Computed values

1T-ZrSe$_2$, on the lattice of SnSe2
functional: rev-vdW-DF2
VRH shear modulus G: 22.28 GPa
modulus of elasticity (Hill average): 53.19 GPa
elastic stiffness coefficient c$_{11}$: 92.82 GPa
elastic stiffness coefficient c$_{12}$: 14.33 GPa
elastic stiffness coefficient c$_{13}$: 8.77 GPa

titanium niobium silicide TiNbSi$_4$ (space group No. 22)
functional: MACE-MPA-0 (machine-learned potential)
remark: without LO-TO splitting
top zone-centre optical mode: 383 cm-1

CrNbS4 (space group P-6m2), -2.4% biaxial strain in the (0001) plane
functional: rVV10
remark: doubtful
lattice parameter a: 3.163 Å
lattice parameter c: 12.25 Å
calculated density: 4.271 g cm⁻³
⟨d$_{NN}$⟩: 2.398 Å
d$_{min}$(S–first shell): 2.335 Å
maximum first-shell bond length around sulfur: 2.461 Å

GeS (space group No. 63), on the lattice of GeSe
functional: LDA (VWN)
theoretical band gap: 1.09 eV
measured: unstrained GeS (Pnma): band gap 1.59 eV (single crystal, room-temperature absorption)

molybdenum platinum sulfide MoPtS$_4$ (space group No. 187)
functional: rev-vdW-DF2
enthalpy of formation: -0.45 eV/atom

K6IrCrF12 (space group R-3m), at 2 GPa
functional: GGA-PBE
net magnetization: 0.15 μB/atom

Cu$_2$GeO$_4$ (space group No. 121)
functional: SevenNet-l3i5 (machine-learned potential)
remark: doubtful: it relaxed to a cell whose proportions differ from the given one's by over 8%
enthalpy of formation: -0.91 eV/atom

IrFeCTe (space group No. 31)
functional: GGA-PBEsol
atomic volume: 14.7 Å^3/atom

GeSiC2 (space group P-4m2)
functional: GGA-PBE
effective mass of electrons: 0.31 m₀

MgHg2ZnO4 (space group Pmmm)
functional: MACE-MPA-0 (machine-learned potential)
enthalpy of formation: -0.98 eV/atom

Sc$_4$Mn$_7$Al intermetallic (space group No. 164)
functional: r²SCAN
average DOS within approximately ±0.4 eV of the Fermi level: 1.026 states/eV per atom

TaNbMoP3 (space group Amm2)
functional: PET-OMat-S (machine-learned potential)
enthalpy of formation: -0.84 eV/atom

GeTaVS$_6$, 2D sheet
functional: GGA-PBE
E$_{vac}$ − E$_{VBM}$: 5.74 eV

Nb$_7$V intermetallic (space group No. 10)
functional: PET-OMAD-S (machine-learned potential)
remark: without LO-TO splitting
top zone-centre optical mode: 198 cm-1

Zr3Se2S4 (space group P-1)
functional: PBE+D3(BJ)
atomic volume: 22.6 Å^3/atom

rock-salt ZnO (space group No. 225)
functional: PBE+D3
remark: doubtful: it includes the strain energy of another functional's geometry
E − E(P42/mnm): 102.5 meV/atom

hafnium molybdenum nitride HfMoN$_2$ (space group No. 187), +1.6% uniaxial strain along [1-100]
functional: PET-OMat-S (machine-learned potential)
atomic volume: 12.7 Å^3/atom

NbReS$_2$Te$_2$ (space group No. 187)
functional: r²SCAN+D3(BJ)
enthalpy of formation: -0.37 eV/atom

BiSb$_3$Te$_6$, 2D sheet, +1% biaxial strain in its plane
functional: HSE06@PBE
theoretical E$_g$^dir: 1.287 eV

copper indium oxide CuInO$_2$ (space group No. 99)
functional: SevenNet-l3i5 (machine-learned potential)
atomic volume: 13.9 Å^3/atom
measured: CuInO2 (R-3m): volume 13.60 Å³/atom (diffraction)

rutile GeO$_2$, +1% uniaxial strain along [001]
functional: DFT-LDA
m$_h$* (harmonic average over directions): 1.250 m₀
elastic strain energy: 1.221 meV/atom
uniaxial stress σ (positive in tension): 4.272 GPa

calcium gallium oxide CaGa$_4$O$_7$ (space group No. 15), +2% biaxial strain in the (001) plane
functional: PBE+D3
theoretical band gap: 2.35 eV

RuCoNiAl$_6$ intermetallic (space group No. 156)
functional: MACE-MPA-0 (machine-learned potential)
min. optical phonon freq. at Γ (imag. as negative): 72.22 cm-1

indium telluride InTe (space group No. 187), -0.75% biaxial strain in the (0001) plane
functional: PBE+D4
effective mass of electrons: 0.06 m₀
measured: unstrained InTe (tetragonal, I4/mcm): electron mass 0.09 m_e